Calculated properties

With DFT (PBEsol), we obtain for PdKRb$_{2}$Cl$_{2}$F$_{4}$ (I4/m) a density of states within about 0.4 eV of the Fermi level of 0.279 states/eV per atom and a highest zone-centre vibration of the computed cell of 494.0 cm⁻¹. With DFT-LDA, we obtain for SnZnS$_{2}$ (Pmc2$_{1}$) a density of states within about 0.4 eV of the Fermi level of 0.034 states/eV per atom. Calculations on Zr$_{3}$O$_{2}$S (P6$_{3}$/mmc) with revTPSS yield a density of states within about 0.4 eV of the Fermi level of 0.494 states/eV per atom. With HSE06 hybrid DFT, we obtain for La$_{6}$AsP$_{3}$Se$_{2}$ (C2) (+1.6% (100) biaxial strain) a density of states within about 0.4 eV of the Fermi level of 0.280 states/eV per atom, an energy relative to the unstrained cell of 5.523 meV/atom and a mean in-plane stress, positive in tension of 1.947 GPa. Calculations on Pd$_{3}$MnO$_{6}$ (Cmmm) with AM05 yield a density of states within about 0.4 eV of the Fermi level of 0.367 states/eV per atom, a spin polarisation near the Fermi level of -10.76 % and a largest spin moment on one atom of 4.004 μB. With DFT (PBEsol), we obtain for CsCl-type AlRu a density of states within about 0.4 eV of the Fermi level of 0.763 states/eV per atom, a shear modulus (Hill average) of 116.2 GPa, a Young's modulus (Hill average) of 296.6 GPa, an elastic constant C11 of 342.6 GPa, an elastic constant C12 of 159.9 GPa and an elastic constant C44 of 136.6 GPa. In the lab, it shows a shear modulus of 106 GPa (polycrystal, experimental column of Table 8) and a Young's modulus of 267 GPa (B2). Calculations on FeMn$_{2}$Mo$_{3}$W$_{3}$Nb$_{3}$ (Imm2) with HSE06 hybrid DFT (remark: doubtful) yield a density of states within about 0.4 eV of the Fermi level of 0.642 states/eV per atom, a spin polarisation near the Fermi level of 5.87 %, a largest spin moment on one atom of 3.645 μB and an energy of mixing from NbWMoMn and NbWMoFe in the F-43m structure of -88.48 meV/atom. With r2SCAN meta-GGA, we obtain for Al$_{4}$CuIr (P4/mcc) a density of states within about 0.4 eV of the Fermi level of 0.357 states/eV per atom, an elastic constant C11 of 107.0 GPa, an elastic constant C12 of 161.9 GPa, an elastic constant C13 of 46.70 GPa, an elastic constant C33 of 132.2 GPa and an elastic constant C44 of 42.61 GPa. With r²SCAN+D3(BJ)-ATM, we obtain for GaIn$_{5}$S$_{8}$ (I$\bar{4}$) (+2% uniaxial deformation along [110], cell otherwise fixed) a density of states within about 0.4 eV of the Fermi level of 0.250 states/eV per atom, an energy relative to the unstrained cell of 2.523 meV/atom and a uniaxial stress, positive in tension of 1.673 GPa. Calculations on BaLaZnIn3 (P3m1) with r2SCAN meta-GGA yield a density of states within about 0.4 eV of the Fermi level of 0.367 states/eV per atom and a highest zone-centre vibration of the computed cell of 156.2 cm⁻¹. With r2SCAN meta-GGA, we obtain for VInSe$_{2}$ (P$\bar{6}$m2) a density of states within about 0.4 eV of the Fermi level of 0.536 states/eV per atom. With r²SCAN+rVV10, we obtain for Co$_{3}$ScB$_{2}$ (P6/mmm) a density of states within about 0.4 eV of the Fermi level of 0.549 states/eV per atom.